{"formula": "InS", "sg": "R3̄m", "xc": "HSE", "theoretical smallest direct gap [eV]": 1.38, "experimental value": "InS (orthorhombic, Pnnm): smallest direct gap 2.58 eV (single crystal, 10 K, optical absorption)"}
{"formula": "SrMnN₂", "sg": "R3̄m", "xc": "HSE", "theoretical smallest direct gap [eV]": 2.21}
{"formula": "InPaF₆", "sg": "I4", "xc": "HSE", "theoretical smallest direct gap [eV]": 2.46}
{"formula": "KSc₂PS₂", "sg": "R3̄m", "xc": "HSE", "theoretical smallest direct gap [eV]": 2.18}